Calculated properties

When GaNb₃O₉ (No. 26) is calculated with HSE06, the calculated least direct gap is 4.07 eV and the calculated band gap with spin-orbit coupling is 4.05 eV.
We ran r2SCAN on ordered Hf₀.₅Zr₀.₅C (No. 123) and found that its adsorption energy of CO by r2SCAN is -1.55 eV.
We ran r²SCAN+rVV10 on LaAsP₄ (No. 11) and found that its formation energy is -0.67 eV/atom.
When CrSnAsO₆ (No. 102) is calculated with r²SCAN+U, the volume is 10.3 Å³/atom.
When Fe on Ga's site in GaNbO4 (C2/m) is calculated with the study of a defect (r²SCAN, against HSE06's band edges), the defect's formation energy in mid-gap, under the growth that favours it is 0.20 eV.
We ran RPBE on InHf₄N₃(0001) surface (No. 194) (remark: on the Hf side of (0001), next to Hf) and found that its barrier to splitting adsorbed CO in RPBE is 0.82 eV, its energy of CO's fragments side by side in RPBE is -4.39 eV and its transition-state energy for splitting CO in RPBE is -1.397 eV.
We ran r2SCAN on SrCaMg(BO₃)₂(11-2) surface (No. 8) and found that its surface energy is 0.72 J/m2.
Measurements on Co2TaGa (Fm-3m) find a volume of 12.99 Å³/atom (diffraction). When Heusler Co₂TaGa is calculated with r2SCAN, the volume is 12.9 Å³/atom.
We ran r2SCAN on RhAuSn₂(10-10) surface (No. 164) and found that its adsorption energy of H by r2SCAN is -0.12 eV, its adsorption energy of CO by r2SCAN is -1.159 eV and its adsorption energy of H less that of CO by r2SCAN is 1.04 eV.
When Fe3In3Si2 (P-1) is calculated with r2SCAN, the bulk modulus is 77 GPa.
We ran r2SCAN on MgZr8 (I4/mmm) and found that its formation energy is 0.05 eV/atom.
We ran HSE06 on BaSn2O5 (Pnma) and found that its calculated band gap is 3.44 eV.
When NdAlGe (No. 109) is calculated with r2SCAN, the bulk modulus is 83 GPa.
We ran G0W0@r²SCAN on SrSi₇N₁₀ (No. 7) and found that its calculated band gap by G0W0 is 6.04 eV.
When Hf₂(CN₂)N₂ (No. 164) is calculated with r²SCAN+rVV10, the formation energy is -1.34 eV/atom.
When the Va(Si)× defect in TiVSiC (No. 164) is calculated with r2SCAN, the change of the net moment by a vacancy is 0.95 μB.
When VSi (Cmcm) is calculated with r2SCAN, the volume is 13.0 Å³/atom.
When Ca₂Nb₈O₁₁ (No. 139) is calculated with r2SCAN, the magnetic moment is 0.00 μB/atom.
When BaGaH₅ (No. 31) is calculated with HSE06, the calculated band gap is 4.17 eV.
When SrGaSnH(11-20) surface (No. 156) is calculated with r²SCAN+rVV10, the ionization potential is 4.02 eV.
When Cu7MnCr8O32 (P-1) is calculated with r²SCAN+U, the formation energy is -1.42 eV/atom.
When Na₂SnTeO₆(11-1) surface (No. 14) is calculated with r2SCAN, the surface energy is 1.33 J/m2.
When NaAg₂CuTe₂ (No. 160) is calculated with r2SCAN, the shear modulus is 14 GPa and the Young's modulus is 36 GPa.
We ran r²SCAN+rVV10 on BiAsTe₃ (No. 11) and found that its energy of the cheapest swap of two unlike atoms is 0.09 eV.